## tetragonal ordered Mg0.25Zn0.75Te (P-4m2, no. 115)
r2SCAN results
mean atomic volume: 29.8 Å³ per atom

## cubic LuNi4Sn (F-43m, no. 216)
PET-OMat-S (machine-learned potential) results
mean atomic volume: 14.2 Å³ per atom
experiment: volume 14.18 Å³/atom (diffraction)

## orthorhombic CrMo2Fe6Si3 (Immm, no. 71)
PBEsol results
mean atomic volume: 11.3 Å³ per atom

## Ga2AlNAs2 (Cm)
r2SCAN results
mean atomic volume: 18.2 Å³ per atom

## orthorhombic LuTaO4 (Cmcm, no. 63)
r2SCAN+D3(BJ)-ATM results
mean atomic volume: 15.4 Å³ per atom
experiment: LuTaO4 (P2/c): volume 11.92 Å³/atom (diffraction)

## ZrMoN (P4/nmm)
r2SCAN results
mean atomic volume: 13.5 Å³ per atom

## monoclinic ZnWO4, [010] axis strained uniaxially by -1%
AM05 results
mean atomic volume: 11.0 Å³ per atom
experiment: unstrained ZnWO4 (P2/c): volume 11.07 Å³/atom (293 K, diffraction)

## AgBi2AsS2 (I-4m2), at 1 GPa
LDA results
mean atomic volume: 25.9 Å³ per atom

## Al2PtPd (P4/mmm)
PBEsol results
mean atomic volume: 14.2 Å³ per atom

## δ1-MoN
HSE12s results
mean atomic volume: 9.8 Å³ per atom
experiment: MoN (P63mc): volume 10.01 Å³/atom (diffraction)

## trigonal YScAlN3 (P3m1, no. 156), [1-100] axis strained uniaxially by +2.4%
PET-OMAD-S (machine-learned potential) results
mean atomic volume: 11.3 Å³ per atom

## trigonal MgCd2Zn3Te6 (P3m1, no. 156)
HSE06 results
mean atomic volume: 31.9 Å³ per atom

## cubic Ti4O (Pm-3m, no. 221)
PBEsol results
mean atomic volume: 13.9 Å³ per atom

## cubic HfCu3S4 (P-43m, no. 215)
PET-OMat-S (machine-learned potential) results
mean atomic volume: 21.6 Å³ per atom

## tetragonal LaRhGe (P4/nmm, no. 129)
PET-OMat-S (machine-learned potential) results
mean atomic volume: 22.0 Å³ per atom

## triclinic Au2InSn7 (P1, no. 1)
HISS results
mean atomic volume: 24.9 Å³ per atom

## monoclinic MgCd2BeS4 (Pm, no. 6)
PBEsol results
mean atomic volume: 21.2 Å³ per atom

## tetragonal V2Sn (I4/mmm, no. 139), +1% isotropic strain within the (100) plane
PET-OMat-S (machine-learned potential) results
mean atomic volume: 16.1 Å³ per atom

## monoclinic Zn2Ge2P3Sb (C2, no. 5)
PET-OMat-S+D3(BJ) (machine-learned potential) results
mean atomic volume: 21.6 Å³ per atom

## orthorhombic Nb2TiMo (Cmm2, no. 35)
optB88-vdW results
mean atomic volume: 17.0 Å³ per atom

## rhombohedral BaIr2Ni (R-3m, no. 166)
MACE-MPA-0 (machine-learned potential) results
mean atomic volume: 23.5 Å³ per atom

## Ba2MgIn3 (Cm), -1.5% biaxial strain in the (001) plane
HISS results
mean atomic volume: 32.2 Å³ per atom

## monoclinic Zr2TiPtSi4 (Pm, no. 6)
r2SCAN results
mean atomic volume: 16.1 Å³ per atom

## trigonal Na2YScS4 (P-3m1, no. 164)
PET-OMat-S (machine-learned potential) results
mean atomic volume: 22.0 Å³ per atom